cubic Gd1 Pt3 (Pm-3m, no. 221), (111) surface plane, 11.8 Å film; GGA-PBEsol; mean NN distance 2.843 Å; film thickness measured between the outermost atomic centers 9.768 Å; minimum distance between any two atoms 2.825 Å
GeSi3C3Sn (P3m1), Ga substituting for Ge, 1 in 4; DFT-LDA; lattice constant a 3.318 Å; length of lattice vector c 11.47 Å; mean distance between the dopant and its 4 nearest neighbours 2.292 Å; relative change in volume per atom -0.654 %
trigonal C1 N1 Ta2 (P3m1, no. 156), (11-20) surface plane, 6.5 Å film; GGA-PBEsol; DOS near EF (about ±0.2 eV) 0.433 states/eV per atom
cattierite (CoS2), (001) surface plane, 10.8 Å film; r²SCAN (remark: doubtful); work function Φ 4.53 eV
tetragonal Mg1 S5 Zn4 (I-4, no. 82), (100) surface plane, 12.8 Å film; PBEsol+D3; ionisation energy 5.90 eV
monoclinic Ag3 K1 Se2 (C2/m, no. 12); r²SCAN; V/N 24.2 Å³/atom; vs measured: volume 23.98 Å³/atom (diffraction)
Si, (111) surface plane, 6.3 Å film, hydrogen-capped; DFT-LDA; electron affinity χ 3.70 eV
Si3CGe2 (Cm); GFN1-xTB (tight binding); DOS near EF (about ±0.4 eV) 0.111 states/eV per atom
trigonal Cd3 S2 Se2 Zn1 (P3m1, no. 156); GGA-PBE; lattice constant a 4.203 Å; length of lattice vector c 13.80 Å
rhombohedral N2 Si1 Zn1 (R3m, no. 160); PET-OMAD-S (machine-learned potential); shear modulus (VRH average) 94.61 GPa; Hill-averaged Young's modulus 241.8 GPa; single-crystal elastic constant C11 331.8 GPa; single-crystal elastic constant C12 110.8 GPa; single-crystal elastic constant C13 95.35 GPa; single-crystal elastic constant C33 367.7 GPa
monoclinic Al2 As5 Ga3 (Cm, no. 8), Bi_As defect (site 4 of 5), 1 in 15; GGA-PBE; energy of substitution 1.15 eV
tetragonal Al1 Ga1 N2 (P-4m2, no. 115), (100) surface plane, 14.1 Å film; GGA-PBEsol; ionisation energy 5.72 eV
hexagonal N1 W1 (P6_3/mmc, no. 194); GGA-PBEsol; DOS near EF (about ±0.4 eV) 0.331 states/eV per atom
SnGe2Te3 (Cm), (010) surface, 4.3 Å film; PW91; computed band gap 0.40 eV
trigonal Al1 N2 Sc1 (P3m1, no. 156), (11-20) surface plane, 10.0 Å film; GGA-PBEsol; ionisation energy 4.31 eV
trigonal Al1 In1 P2 (P3m1, no. 156), (11-20) surface plane, 6.0 Å film; GGA-PBEsol; electron affinity χ 4.51 eV
triclinic Se5 Te1 (P1, no. 1); PET-OMAD-S+D3(BJ) (machine-learned potential); maximum zone-centre vibrational frequency of the computational cell 234.8 cm^-1
orthorhombic In1 N2 Sc1 (Pmmn, no. 59); GGA-PBE (remark: doubtful: it includes the strain energy of another functional's geometry); formation energy from the elements -0.75 eV atom⁻¹
δ′-NbN, (11-20) surface plane, 6.0 Å film; vdW-DF-cx; DOS near EF (about ±0.2 eV) 0.691 states/eV per atom
LaAl2Ge2 (P-3m1); GGA-PBE; computed band gap 0.00 eV; vs measured: band gap 0 eV (a metal, no gap)
tetragonal Al1 Mn2 Zn1 (P4/mmm, no. 123); GGA-PBEsol; DOS near EF (about ±0.2 eV) 0.691 states/eV per atom; mean Fermi speed 3.753 10⁵ m/s; spin polarisation near the Fermi level -46.34 %; shear modulus (VRH average) 76.60 GPa; Hill-averaged Young's modulus 193.3 GPa; single-crystal elastic constant C11 255.3 GPa
epsilon-TiH2; GGA-PBE; computed band gap 0.00 eV; vs measured: TiH2 (phase not stated): band gap 0 eV (a metal, no gap)
monoclinic Hf1 Se6 Sn2 (C2/m, no. 12), 2D sheet, 2 layers; PBE+D3(BJ); electron affinity χ 5.54 eV
monoclinic Mo1 S6 Sn2 (C2/m, no. 12), 2D sheet, 2 layers; rev-vdW-DF2 (remark: doubtful: the cells may differ in a second way, such as a distortion that only some of them made, so their differences needn't come from the stated change); work function Φ 5.89 eV